Computed values

When the (010) surface of ZrTa in Cmmm (7.2 Å film) is calculated with PBE, the work function is 4.26 eV.
We ran PBE+D3(BJ) on a 2D sheet of Bi2Te3-type In2Te3 (number of layers: 3) and found that its work function is 5.22 eV.
Measurements on TiN (Fm-3m) find a work function of 4.6 eV. When the (001) TiN surface (4.2 Å thin film) is calculated with r2SCAN, the work function is 2.59 eV.
When the (110) Zr2CO surface in P4/mmm, tetragonal (6.9 Å thin film) is calculated with PBE, the work function is 2.64 eV.
When the (010) orthorhombic NiGe surface (6.9 Å thin film) is calculated with PBEsol, the work function is 4.67 eV.
When the (001) cubic CuSe2 surface (9.1 Å thin film) is calculated with LDA, the work function is 5.19 eV.
In experiments on ZrAl3 (phase not stated), the work function is 3.31 eV (1400 K, approximate). When the (100) surface of D023 ZrAl3 in I4/mmm (10.0 Å film) is calculated with r2SCAN, the work function is 4.34 eV.
We ran PBE on the (110) surface of Hf5C2N3 in I4/mmm (6.8 Å film) and found that its work function is 2.72 eV.
When C (graphene, P63/mmc) is measured, the work function is 4.6 eV (monolayer). When a sheet of graphite (C) in P63/mmc (2 layers) is calculated with vdW-DF2, the work function is 4.54 eV.
We ran PBE on the (10-10) HfNi2Sb surface in P63/mmc, hexagonal (11.0 Å thin film) and found that its work function is 3.82 eV.
We ran LDA on the (11-20) KNaGe7 surface in P3m1, trigonal (12.6 Å thin film) and found that its work function is 2.79 eV.
When the (110) surface of MnCoPdNi in Pmm2 (6.5 Å film) is calculated with AM05, the work function is 4.66 eV.
We ran optB88-vdW on a sheet of TaSnS4 in P2/m (1 layer) and found that its work function is 5.88 eV.
Measurements on ZrN (Fm-3m) find a work function of 3.9 eV. We ran revPBE on the (10-10) ZrN surface in P63/mmc, hexagonal (11.0 Å thin film) and found that its work function is 3.33 eV.
We ran PBEsol on the (001) B1 AlAs surface (5.2 Å thin film) and found that its work function is 5.06 eV.
We ran LDA on the (010) TiGeSi surface in Imm2, orthorhombic (7.0 Å thin film) and found that its work function is 4.53 eV.